Simulation summary

Zr4S4Se3Te (P3m1, #156) | rev-vdW-DF2 | D(E) averaged from about 0.4 eV below to about 0.4 eV above E_F 0.220 states/eV per atom
Hf2ZnN (R-3m, #166) | WC | D(E) averaged from about 0.4 eV below to about 0.4 eV above E_F 0.416 states/eV per atom
LaZrScSi (Amm2), 1 + 1 superlattice | HISS | D(E) averaged from about 0.4 eV below to about 0.4 eV above E_F 0.831 states/eV per atom
MgCdY6Al4 (P4/mmm, #123), 2/2 superlattice | r2SCAN+SOC | D(E) averaged from about 0.4 eV below to about 0.4 eV above E_F 0.514 states/eV per atom
CrFeIr2 (Pmm2), 1 + 1 superlattice | DFT (LDA) | D(E) averaged from about 0.4 eV below to about 0.4 eV above E_F 0.939 states/eV per atom
Ga2B2P3Sb (P3m1, #156) | revTPSS | D(E) averaged from about 0.4 eV below to about 0.4 eV above E_F 0.203 states/eV per atom
fcc Co | LDA (VWN) | D(E) averaged from about 0.4 eV below to about 0.4 eV above E_F 1.263 states/eV per atom | spin polarization near the Fermi level -46.94 % | maximum atom-resolved spin moment 1.593 μ_B [observed: Co (cubic close-packed (fcc), nanocrystalline, Fm-3m): ordered moment 1.8 μB (film, 21.6 nm, for Co, 300 K, SQUID magnetometry)]
Sc2Ir4SnGe (P4/mmm, #123), 1/1 superlattice | BEEF-vdW | D(E) averaged from about 0.4 eV below to about 0.4 eV above E_F 0.257 states/eV per atom